First-principles data

rigid-ion Morse (force field) run on Li2GeO3 [Cmc21] finished: volume per atom = 11.0 Å³ per atom; vs observed: volume 10.66 Å³/atom (diffraction)
PBEsol run on MgO [Fm-3m] finished: volume per atom = 9.6 Å³ per atom; vs observed: volume 9.35 Å³/atom (300 K, diffraction)
MACE-MPA-0 (machine-learned potential) run on pyrite-type SnO2 [#205] finished: volume per atom = 11.4 Å³ per atom; vs observed: SnO2 (P42/mnm): volume 11.92 Å³/atom (diffraction)
MACE-MPA-0+D3(BJ) (machine-learned potential) run on Sn4S5Se3 [#156] finished: volume per atom = 23.5 Å³ per atom
PBE run on ZrCrRu2 [#123] finished: volume per atom = 15.6 Å³ per atom
MACE-MPA-0 (machine-learned potential) run on BaCa5 [#12] finished: volume per atom = 45.4 Å³ per atom
PBE run on FePt4Ni3 [#115] finished: volume per atom = 13.6 Å³ per atom
PBE run on GaSb [P4/mmm] finished: volume per atom = 25.2 Å³ per atom